Computed values

1. BiCoO(AsO4) (P-1): r2SCAN+U computed least direct gap 3.40 eV
2. SrIrGe2As (I4mm): DFT (r2SCAN) volume 20 Å³/atom
3. Mg2(SO4)(TeO3) (P1): DFT (r2SCAN) density 3.43 g/cm³, cohesive energy 4.55 eV/atom
4. NaPbF3 (Cmcm): r2SCAN+rVV10 formation energy -2.7 eV/atom
5. aluminum phosphate tridymite (P6_3mc): DFT (PBE) volume 18 Å³/atom [expt.: AlPO4 (P3221): volume = 12.88 Å³/atom (298 K, diffraction)]
6. WCoSn (F-43m): DFT (r2SCAN) volume 17 Å³/atom
7. ScRe2 (Fd-3m): DFT (r2SCAN) volume 17 Å³/atom [expt.: ScRe2 (P63/mmc): volume = 17.23 Å³/atom (diffraction)]
8. BaMg5Sb4 (P-3m1): DFT (r2SCAN) formation energy -0.7 eV/atom
9. Tl2RhF5 (P4/mmm): DFT (r2SCAN) formation energy -1.9 eV/atom
10. brucite Mg(OH)2 (P-3m1): hybrid DFT (HSE06) computed least direct gap 6.45 eV
11. CsRbTe (Pnma): r2SCAN+rVV10 magnetic moment 0.0 μB/atom
12. Na2BeSiO4 (Pc): DFT (r2SCAN) formation energy -2.7 eV/atom